r2SCAN meta-GGA predicts that BaZn2P2 (space group P63/mmc) has a V/N of 25.6 Å^3/atom. Experimentally, BaZn2P2 (I4/mmm) has a volume of 21.37 Å³/atom (diffraction).
r2SCAN meta-GGA gives CsUTaO6 (space group Imma) a ρ_calc of 6.83 g/cm³, an energy above the lowest-energy combination of other phases of -18 meV per atom and an E_coh per atom of 6.55 eV per atom.
HSE06 hybrid DFT predicts that Na2PdPtH6 (space group Fm-3m) has a theoretical energy band gap of 0.00 eV.
GGA-PBE gives CaAl2Si2-type BaCd2As2 (space group P-3m1) a net magnetic moment μ of 0.00 Bohr magnetons per atom.